[r2SCAN] KTeO3 [Fm-3m]: calculated E_gap = 0.1 eV
[HSE06] PtCoP4 [P21/c]: calculated E_gap = 0.0 eV
[r²SCAN+rVV10] LiPo4Te3 [P4/nmm]: calculated E_gap = 0.0 eV
[HSE06] BiSr6S2ClF10 [I4mm]: calculated E_gap = 1.3 eV
[HSE06] CuPt-ordered InGaAs2 [R3m]: calculated E_gap = 0.5 eV [experiment: Ga0.5In0.5As (alloy, F-43m): band gap 0.72 eV (polycrystal, 300 K, direct, n = 5e16 to 2.5e18 cm-3, photoconductivity)]
[HSE06] cryolite-type CrNa3F6: calculated E_gap = 6.0 eV
[r²SCAN0] K2GeO3 [Cmc21]: calculated E_gap = 6.1 eV
[HSE06] Zn2Te3O8 [C2/c]: calculated E_gap = 4.8 eV [experiment: band gap 3.75 eV (single crystal, optical absorption)]
[HSE06] SrCaOs6Pt2Sb24 [R-3]: calculated E_gap = 0.5 eV
[DD-r²SCANH with spin-orbit coupling] Pt3Mg2O8 [R-3m]: calculated E_gap = 3.9 eV
[HSE06] TmKO2 [P63/mmc] (remark: 4f levels left out): calculated E_gap = 5.6 eV
[HSE06] CoAsTe [Pmn21]: calculated E_gap = 0.0 eV
[HSE06] GeO2 [C2/m]: calculated E_gap = 4.1 eV [experiment: GeO2 (rutile, P42/mnm): optical gap 5.35 eV (direct-allowed transition)]
[r2SCAN] ZnTi5B3N2 [Cmcm]: calculated E_gap = 0.0 eV
[r2SCAN] PbPdO2 [I4/mmm]: calculated E_gap = 0.9 eV
[HSE06] Th3As4 [I-43d]: calculated E_gap = 0.6 eV [experiment: band gap 0.43 eV (experimental value quoted from the Gmelin handbook)]